1. HfZr$_2$MoN$_4$ [#10]: r²SCAN volume per atom 11 Å³/atom
2. Na2AgAuTe2 [P-6m2]: MACE-MPA-0 (machine-learned potential) isotropic shear modulus μ (Hill approximation) 9.11 GPa, Hill-averaged Young's modulus 24.81 GPa, C11 80.81 GPa, C12 54.87 GPa, C13 13.06 GPa, C33 22.43 GPa
3. Ti$_4$ZnInN$_2$ [#187]: rMS-RPBEl (remark: doubtful: it includes the strain energy of another functional's geometry) ΔE$_f$ -1.0 eV/atom
4. α-AgGaO2 [R-3m], at 10 GPa: HSE calculated minimum direct band gap 3.764 eV [experimental value: AgGaO2 (Pna21) at ambient pressure: band gap = 2.2 eV (powder)]
5. MgSc2Zn [Fm-3m]: MS-PBEl density of states within about 0.2 eV of the Fermi energy 0.944 states/eV per atom, avg. Fermi velocity v$_F$ 2.744 10⁵ m/s
6. Ti6AlIn2N3 [C2/m]: SG4 ΔE$_f$ -1.2 eV/atom
7. Cs4BeAs2 [R-3m]: GGA-PBEsol Debye characteristic temperature from elastic data 122.6 K
8. In$_3$AlSe$_6$ [#146], lattice parameters set to In$_3$AlS$_6$ values: r²SCAN calculated minimum direct band gap 1.559 eV
9. Zr$_3$PtAl$_3$Ge$_2$ [#189]: r²SCAN ΔE$_f$ -0.8 eV/atom
10. Ga$_3$AlAs$_3$Sb [#160]: PET-MAD-S 1.6 (machine-learned potential) isotropic shear modulus μ (Hill approximation) 36.65 GPa, Hill-averaged Young's modulus 91.48 GPa, C11 114.6 GPa, C12 36.41 GPa, C13 28.73 GPa, C33 127.1 GPa
11. CoAuIn3 [P3m1], at 9 GPa: MACE-MPA-0 (machine-learned potential) volume per atom 19 Å³/atom
12. AuCu$_3$ [#194]: GGA-PBEsol volume per atom 13 Å³/atom [experimental value: AuCu3 (Pm-3m): volume = 13.08 Å³/atom (diffraction)]
13. Mg$_2$TeF$_2$ [#139]: r²SCAN ΔE$_f$ -2.5 eV/atom
14. HfSnPtSe$_6$ [#146]: rVV10 ΔE$_f$ -0.6 eV/atom
15. post-perovskite MgGeO$_3$, ε$_{biax}$ = +1% in the (010) plane: HSE calculated energy band gap 4.5 eV [experimental value: unstrained MgGeO3 (Pbca): optical gap = 5.68 eV (polycrystal, 295 K, diffuse reflectance)]
16. Cu$_2$VS$_4$ [#111], ε$_{biax}$ = +0.8% in the (001) plane: LDA density of states within about 0.2 eV of the Fermi energy 0.721 states/eV per atom, elastic strain energy 0.982 meV per atom, half-trace of the in-plane stress tensor (compression negative) 0.900 GPa
17. MoPd4 [R-3m], +1.5% biaxial strain in the (0001) plane: LDA density of states within about 0.2 eV of the Fermi energy 1.351 states/eV per atom
18. Ta3VRh4 [I4/mmm]: PET-OMat-S (machine-learned potential) isotropic shear modulus μ (Hill approximation) 78.52 GPa, Hill-averaged Young's modulus 210.6 GPa, maximum phonon frequency at Γ (simulation cell) 216.3 cm-1, ΔE$_{mix}$ vs. P4/mmm VRh and P4/mmm TaRh 10.96 meV per atom, ν$_H$ 0.341, isotropic aggregate V$_P$ 4.906 km/s
19. Hf$_3$MoSe$_5$Te$_3$ [#156]: r2SCAN+rVV10 frequency of the lowest Γ-point optical mode (negative values denote imaginary frequencies) 15.29 cm-1
20. MgPb$_2$SSe$_2$ [#36]: r²SCAN (remark: doubtful) hole effective mass (harmonic mean over directions) 0.322 m_0
21. PbGe2SSeTe [I4mm]: GGA-PBEsol ΔE$_f$ -0.3 eV/atom
22. In$_4$Al$_2$AsSb$_5$ [#156], ε$_{biax}$ = +1% in the (0001) plane: r²SCAN frequency of the lowest Γ-point optical mode (negative values denote imaginary frequencies) 25.93 cm-1
23. BeInAlTeSe$_3$ [#1], pressure: 6 GPa: r²SCAN distance from selenium to the furthest atom in its first coordination sphere 2.562 Å, relative volume change -10.42 %
24. Zr$_2$Se [#194]: GGA-PBEsol out-of-plane (c-axis) ρλ product 41.14 10⁻¹⁶ Ω m²